Computed values

[LDA] InTe (indium monotelluride) (space group I4/mcm): V/N = 30 Å³ per atom [expt.: InTe (Fm-3m): volume 29.22 Å³/atom (diffraction)]
[GGA-PBEsol] BiVTe4 (space group C2/m): V/N = 28 Å³ per atom
[LDA] trigonal selenium: V/N = 23 Å³ per atom [expt.: volume 27.26 Å³/atom (diffraction)]
[GGA-PBE] LaLuO3 (space group Pnma), -3% uniaxial strain along [010]: V/N = 14 Å³ per atom
[MACE-MPA-0 (machine-learned potential)] Ga5AsSb4 (space group Imm2): V/N = 29 Å³ per atom
[SevenNet-l3i5+D3(BJ) (machine-learned potential)] NbTaNa2O6 (space group P4mm): V/N = 13 Å³ per atom
[GGA-PBEsol] TlTi5S8 (space group C2/m), -1.2% biaxial strain in the (001) plane: V/N = 18 Å³ per atom
[GGA-PBEsol] willemite-II Si3N4 (space group I-43d), +1% uniaxial strain along [111]: V/N = 10 Å³ per atom [expt.: unstrained Si3N4 (P63/m): volume 10.39 Å³/atom (200 K, diffraction)]
[GGA-PBE] Sc4AlN5 (space group R-3m): V/N = 11 Å³ per atom
[optB88-vdW] Ge2BiSbSe5 (space group R3m): V/N = 28 Å³ per atom
[r²SCAN+D3(BJ)] Sb4S3Te3 (space group C2/m): V/N = 29 Å³ per atom
[GGA-PBE] InAuSSe (space group R3m), under 6 GPa pressure: V/N = 20 Å³ per atom
[PET-OMat-S (machine-learned potential)] PdIr (space group P-3m1): V/N = 15 Å³ per atom
[PET-OMat-S (machine-learned potential)] HfSn3O8 (space group Pmmm), +4.5% biaxial strain in the (010) plane: V/N = 14 Å³ per atom
[GGA-PBE] AlGaAsSb (space group R3m), (0001) plane strained biaxially by +0.8%: V/N = 27 Å³ per atom
[PET-OMat-S (machine-learned potential)] CdC6 (space group P6/mmm), under 1.5 GPa pressure: V/N = 16 Å³ per atom
[LDA] Co2W (space group P-3m1): V/N = 12 Å³ per atom
[r²SCAN] GaBP2 (space group P-4m2): V/N = 16 Å³ per atom
[GFN1-xTB (tight binding)] beta-tin (space group I41/amd): V/N = 22 Å³ per atom [expt.: volume 27.05 Å³/atom (diffraction)]
[LDA] Pb2ScTaO6 (lead scandium tantalate) (space group P4/mmm): V/N = 13 Å³ per atom
[SevenNet-l3i5 (machine-learned potential)] ZnCaH4 (space group Cmmm) (remark: doubtful: it relaxed to a cell whose proportions differ from the given one's by over 8%): V/N = 11 Å³ per atom
[MACE-MPA-0 (machine-learned potential)] RuBiSc2O6 (space group R3): V/N = 13 Å³ per atom
[LDA] 2H-tungsten diselenide, (0001) plane strained biaxially by +2%: V/N = 20 Å³ per atom [expt.: unstrained WSe2 (P63/mmc): volume 20.26 Å³/atom (diffraction)]
[PET-MAD-S 1.6 (machine-learned potential)] Al3Pd4Si (space group R3): V/N = 14 Å³ per atom